Computed values

Sr2Ta3O9 (space group No. 127) / r2SCAN meta-GGA / ΔHf: -3.2 eV per atom
inverse spinel CuFe2O4 (space group Imma) / r²SCAN+U / ΔHf: -1.4 eV per atom [experimental value: CuFe2O4 (phase not stated): formation enthalpy = -966.5 kJ/mol (298 K)]
SrThZn4Ge4 (space group P4/mmm) / r²SCAN+rVV10 / ΔHf: -0.4 eV per atom
RbFeF3 (space group No. 65) / r²SCAN+U / ΔHf: -2.8 eV per atom
LaLu3O6 (space group Pmc21) / DFT (PBE) / ΔHf: -3.4 eV per atom
RaN2 (space group No. 15) / r2SCAN meta-GGA / ΔHf: -0.5 eV per atom
Li6CuO2(O2)4 (space group No. 8) / DFT (PBE) / ΔHf: -1.1 eV per atom
thallous iodide (space group No. 216) / DFT (PBE) / ΔHf: -0.6 eV per atom [experimental value: TlI (Cmcm): formation enthalpy = -124.3 kJ/mol (298 K)]
Ca2Pt9B6 (space group No. 191) / r2SCAN meta-GGA / ΔHf: -0.5 eV per atom
YbIrB4 (space group No. 65) / r2SCAN meta-GGA / ΔHf: -0.6 eV per atom
EuFe2As2 (space group I4/mmm) / r2SCAN meta-GGA / ΔHf: -0.6 eV per atom
KCdGeAs2 (space group No. 2) / r²SCAN+rVV10 / ΔHf: -0.4 eV per atom
VCr2B2C (space group Cmmm) / r2SCAN meta-GGA / ΔHf: -0.5 eV per atom
germanium(IV) nitride (space group No. 156) / r2SCAN meta-GGA / ΔHf: 0.3 eV per atom [experimental value: Ge3N4 (phase not stated): formation enthalpy = -65.3 kJ/mol, or -0.0967 eV/atom (298 K)]
calcium bismuth tantalate (space group No. 42) / r2SCAN meta-GGA / ΔHf: -2.6 eV per atom
Ca2IrH5 (space group P4/nmm) / DFT (PBE) / ΔHf: -0.6 eV per atom
TiOF (space group P21/c) / r²SCAN+U / ΔHf: -3.4 eV per atom
BeMn2Si2O7 (space group P-421m) / r²SCAN+U+rVV10 / ΔHf: -2.7 eV per atom
LiCoO2 (space group Pna21) / r²SCAN+U / ΔHf: -1.5 eV per atom [experimental value: LiCoO2 (R-3m): formation enthalpy = -678.1 kJ/mol (powder, 298 K, high-temperature oxide melt drop solution calorimetry)]
NpRh2Sb2 (space group No. 139) / DFT (PBE) / ΔHf: -0.3 eV per atom
barium hydride nitride (space group No. 166) / DFT (PBE) / ΔHf: -0.5 eV per atom
LaFeAs2 (space group P4/nmm) / r2SCAN meta-GGA / ΔHf: -0.9 eV per atom
ZnSi2O2N2 (space group No. 166) / r²SCAN+rVV10 / ΔHf: -1.7 eV per atom
Th2SnN2Br (space group No. 129) / r2SCAN meta-GGA / ΔHf: -1.8 eV per atom